Compound; Space group; System; Functional; Remark; Calculated energy gap [eV]; lab value
AgHg2BSe4; I-4; +0.8% biaxial strain in the (001) plane; HSE06 hybrid DFT; -; 0.62; -
CaMg5As4; P-3m1; -; DFT-LDA; -; 0.89; -
Bi1 Ge1 Te3; R-3, No. 148; +4.5% uniaxial strain along [1-100], other dimensions held; HSE06+D3(BJ); -; 0.54; -
Ge1 Pb2 Se2 Te1; P3m1, No. 156; on the lattice of Pb2SnSe2Te; CAM-B3LYP; doubtful: it relaxed to a cell whose proportions differ from the given one's by over 8%; 3.49; -
Ag3 Li1 Se4 Zr1; P-43m, No. 215; -; DD-r2SCANH; -; 2.70; -
C1 N2 Ru2 Ti1; Cm, No. 8; on the lattice of TiMo2CN2; HSEsol; -; 0.00; -
Au1 S1 Sr1 Te2 Y1; Cmcm, No. 63; on the lattice of SrLaAuSTe2; r2SCAN meta-GGA; -; 1.18; -
Mg2 O4 Si1; Cmc21, No. 36; at 5 GPa; r2SCAN meta-GGA; -; 6.01; Mg2 O4 Si1 (forsterite, Pnma) at ambient pressure: band gap 8.7 eV (300 K, normal-incidence specular reflectance)
Ge2 S5 Sn1 Te1; P1, No. 1; on the lattice of Hf2SnS5Te; HSE06+D3(BJ); -; 0.96; -
Be1 Cd1 Mg2 Te4; Cm, No. 8; -; r2SCAN-L; -; 2.31; -
O2 P1 Se1 Ti4; P-6m2, No. 187; -; HSE06 hybrid DFT; -; 0.00; -
Al3BN4; P-43m; +1% biaxial strain in the (110) plane, other dimensions held; DD-RSH-CAM; -; 5.45; -
Br1 Cl1 N2 Th2; P4mm, No. 99; -; LDA+SOC; -; 2.42; -
Au1 Ni1 Sb1 Sn1; P3m1, No. 156; -; SCAN+rVV10; -; 0.00; -
FeNi7; Fm-3m; on the lattice of FePd7; HSE06 hybrid DFT; -; 0.00; -
Cd2 Rb2 S4 Sr1; C2/m, No. 12; -; DFT-LDA; -; 1.49; -
Al1 Mg3 Sc3 Zn2; P-62m, No. 189; -; HSE06 hybrid DFT; -; 0.00; -
C4 Nb1 Ta5; P4/m, No. 83; -; LDA+SOC; -; 0.00; -
HfNb5C3N3; P3m1; -; r2SCAN+SOC; -; 0.00; -
Mg2Cd3Se5; I-4m2; +0.5% biaxial strain in the (001) plane; HSE06 hybrid DFT; -; 2.24; -
Ir1 Li1 Se2; R-3m, No. 166; -3% biaxial strain in the (11-20) plane; mTASK; -; 1.38; -
Rb1 Sc1 Te2; P63/mmc, No. 194; +1.6% biaxial strain in the (0001) plane; HSE06 hybrid DFT; -; 1.81; -
ceria (CeO2); Fm-3m; +1.5% shear strain between [001] and [110]; TASK; -; 2.41; unstrained CeO2 (fluorite, Fm-3m): band gap 3.2 eV (single crystal, UV-visible absorption)
N2 O1 Zr2; I4/mmm, No. 139; -; MN15; -; 4.35; -
CsRbK2I4; P2/m; -; HSE06 hybrid DFT; -; 4.80; -
Mg3CdO4; Cmmm; -; SCAN0; -; 5.11; -
Al4 Se2 Si1 Sn1; I-4, No. 82; -; r2SCAN+D3(BJ); -; 1.16; -
Be2 Cd2 Se1 Te3; P3m1, No. 156; -; DFT (PBEsol); -; 0.72; -
cubic BAs; -; +1% uniaxial strain along [001]; r2SCAN meta-GGA; -; 1.29; unstrained BAs (cubic (zinc blende), F-43m): band gap 1.82 eV (single crystal, 300 K, UV-visible absorption)
As1 P1 Sc2 Se6 Te2; P1, No. 1; -; HSE06 hybrid DFT; -; 1.12; -
Al2 As2 Ga1 Sb1; Imm2, No. 44; +2.4% biaxial strain in the (010) plane; ωB97X; -; 5.59; -
cubic CaSiO3 perovskite; Pm-3m; -; B1WC; -; 5.79; -